formula & symmetry & system & method & remark & result & lab value \\
\hline
BaZnSn & C2/m & - & r2SCAN+SOC & - & D(E) averaged from about 0.2 eV below to about 0.2 eV above E$_F$ 0.137 states/eV per atom & - \\
Mg$_3$Sr & Fm$\bar{3}$m & - & optB88-vdW & - & D(E) averaged from about 0.2 eV below to about 0.2 eV above E$_F$ 0.697 states/eV per atom; avg. Fermi velocity v$_F$ 5.115 10⁵ m/s & - \\
Si5C2Ge3 & R3m & at 4 GPa & r2SCAN+SOC & - & D(E) averaged from about 0.2 eV below to about 0.2 eV above E$_F$ 0.118 states/eV per atom & - \\
BaCu$_2$Ga & R$\bar{3}$m & - & r2SCAN & - & D(E) averaged from about 0.2 eV below to about 0.2 eV above E$_F$ 0.475 states/eV per atom; avg. Fermi velocity v$_F$ 6.042 10⁵ m/s; free-carrier plasma energy averaged over all directions 5.207 eV; ω$_p$ (basal plane) 6.184 eV; ħω_p,c 2.203 eV; ρ × λ (directional average) 14.52 10⁻¹⁶ Ω m² & - \\
Au3Sn & Pmmn & - & r2SCAN & - & D(E) averaged from about 0.2 eV below to about 0.2 eV above E$_F$ 0.234 states/eV per atom & - \\
Ti$_2$CrMn$_2$Fe & C2/m & - & PBEsol+SOC & doubtful & D(E) averaged from about 0.2 eV below to about 0.2 eV above E$_F$ 0.932 states/eV per atom; maximum local spin moment 1.423 μ_B; largest single-atom μ$_{orb}$ (magnitude) 0.027 μ_B & - \\
Sc$_6$SiGeC$_2$ & Fm$\bar{3}$m & +1.6% (001) biaxial strain, out-of-plane dimension fixed & SCAN & - & D(E) averaged from about 0.2 eV below to about 0.2 eV above E$_F$ 0.471 states/eV per atom & - \\
Mn$_2$CoSn & F$\bar{4}$3m & - & HSE06 & - & D(E) averaged from about 0.2 eV below to about 0.2 eV above E$_F$ 0.318 states/eV per atom; spin polarisation of the electronic states near the Fermi level -20.12 %; maximum local spin moment 4.031 μ_B & - \\
MgRhZn & Amm2 & +2% equibiaxial strain in (100) & r2SCAN+rVV10 & - & D(E) averaged from about 0.2 eV below to about 0.2 eV above E$_F$ 0.245 states/eV per atom & - \\
TiBiTe$_2$ & P$\bar{6}$m2 & - & LDA & - & D(E) averaged from about 0.2 eV below to about 0.2 eV above E$_F$ 0.693 states/eV per atom; avg. Fermi velocity v$_F$ 3.952 10⁵ m/s; maximum local spin moment 0.000 μ_B & - \\
BaCdIn3 & I-4m2 & +1% uniaxial strain along [100] & SG4 & - & D(E) averaged from about 0.2 eV below to about 0.2 eV above E$_F$ 0.358 states/eV per atom & - \\
L12 Fe$_3$Ge & - & +0.8% equibiaxial strain in (001) & BLYP & - & D(E) averaged from about 0.2 eV below to about 0.2 eV above E$_F$ 0.861 states/eV per atom; avg. Fermi velocity v$_F$ 2.481 10⁵ m/s; spin polarisation of the electronic states near the Fermi level -40.48 %; maximum local spin moment 2.249 μ_B; strain energy per atom 0.690 meV atom⁻¹; average of the two in-plane principal stresses (tension taken as positive) 1.031 GPa & unstrained Fe3Ge (Pm-3m): ordered moment = 2.2 μB (for Fe, by magnetisation measurements) \\
Ti$_2$VGeSi$_5$ & C2 & - & r2SCAN+SOC & - & D(E) averaged from about 0.2 eV below to about 0.2 eV above E$_F$ 0.325 states/eV per atom & - \\
Zr$_2$AuGa & I4/mmm & - & PBEsol & - & D(E) averaged from about 0.2 eV below to about 0.2 eV above E$_F$ 0.893 states/eV per atom; avg. Fermi velocity v$_F$ 4.288 10⁵ m/s; G$_H$ 33.18 GPa; Young's modulus (Voigt–Reuss–Hill average) 91.77 GPa; elastic constant C$_{11}$ 160.3 GPa; elastic constant C$_{12}$ 100.5 GPa & - \\
Hf$_4$AlSiC$_2$ & P$\bar{6}$m2 & - & HSE06 & - & D(E) averaged from about 0.2 eV below to about 0.2 eV above E$_F$ 0.307 states/eV per atom & - \\
Ti$_3$Ga & P6$_3$/mmc & keeping the Ti$_3$Sn lattice & HSE06 & - & D(E) averaged from about 0.2 eV below to about 0.2 eV above E$_F$ 0.404 states/eV per atom & - \\
NaCl-type ScP & - & - & HISS & - & D(E) averaged from about 0.2 eV below to about 0.2 eV above E$_F$ 0.061 states/eV per atom & - \\
InAl & Pmmn & - & HSE06 & - & D(E) averaged from about 0.2 eV below to about 0.2 eV above E$_F$ 0.356 states/eV per atom; avg. Fermi velocity v$_F$ 13.09 10⁵ m/s & - \\
Er$_3$InN & Pm$\bar{3}$m & - & PBEsol & - & D(E) averaged from about 0.2 eV below to about 0.2 eV above E$_F$ 2.641 states/eV per atom; spin polarisation of the electronic states near the Fermi level -92.63 %; maximum local spin moment 2.557 μ_B & - \\
BaLaGa2O6 & Fm-3m & - & HSE06 & - & D(E) averaged from about 0.2 eV below to about 0.2 eV above E$_F$ 0.816 states/eV per atom & - \\
SrRh2As2 & I4/mmm & +3.6% uniaxial strain along [001] & AM05 & - & D(E) averaged from about 0.2 eV below to about 0.2 eV above E$_F$ 0.530 states/eV per atom; strain energy per atom 3.953 meV atom⁻¹; uniaxial stress (+ tensile, − compressive) 1.927 GPa & - \\
NbRuRhAl & I$\bar{4}$m2 & keeping the NbRuNiAl lattice & LDA & - & D(E) averaged from about 0.2 eV below to about 0.2 eV above E$_F$ 0.355 states/eV per atom; avg. Fermi velocity v$_F$ 5.743 10⁵ m/s & - \\
MnAg$_8$ & I4/mmm & - & optB88-vdW & not the ground state & D(E) averaged from about 0.2 eV below to about 0.2 eV above E$_F$ 0.426 states/eV per atom; spin polarisation of the electronic states near the Fermi level -35.11 %; maximum local spin moment 4.006 μ_B & - \\
Ta3Mo2Co & P4/mmm & - & HSE12 & - & D(E) averaged from about 0.2 eV below to about 0.2 eV above E$_F$ 0.499 states/eV per atom & - \\
La2In3Ge & Pmm2 & - & HSE06 & doubtful & D(E) averaged from about 0.2 eV below to about 0.2 eV above E$_F$ 0.379 states/eV per atom & - \\
Ca$_3$AlN$_3$ & P4/mmm & - & PBEsol & - & D(E) averaged from about 0.2 eV below to about 0.2 eV above E$_F$ 0.373 states/eV per atom & - \\
SnGe$_4$C & Imm2 & at a pressure of 3 GPa & HSE06 & - & D(E) averaged from about 0.2 eV below to about 0.2 eV above E$_F$ 0.068 states/eV per atom & - \\
Ga2AsSb & P4/nmm & on the lattice of In2AsSb & AM05 & - & D(E) averaged from about 0.2 eV below to about 0.2 eV above E$_F$ 0.395 states/eV per atom & - \\
RuAuZn$_2$ & Fm$\bar{3}$m & - & HSE06 & - & D(E) averaged from about 0.2 eV below to about 0.2 eV above E$_F$ 0.308 states/eV per atom; avg. Fermi velocity v$_F$ 7.164 10⁵ m/s; G$_H$ 73.51 GPa; Young's modulus (Voigt–Reuss–Hill average) 192.7 GPa; elastic constant C$_{11}$ 231.0 GPa; elastic constant C$_{12}$ 139.1 GPa & - \\
NbV2N & C2/m & - & mBEEF & - & D(E) averaged from about 0.2 eV below to about 0.2 eV above E$_F$ 0.562 states/eV per atom; avg. Fermi velocity v$_F$ 3.266 10⁵ m/s & - \\
Pt7Au & Fm-3m & - & r2SCAN & - & D(E) averaged from about 0.2 eV below to about 0.2 eV above E$_F$ 1.402 states/eV per atom & - \\
CrCu$_4$In & F$\bar{4}$3m & - & GAM & - & D(E) averaged from about 0.2 eV below to about 0.2 eV above E$_F$ 0.444 states/eV per atom; spin polarisation of the electronic states near the Fermi level -5.59 %; maximum local spin moment 3.674 μ_B & - \\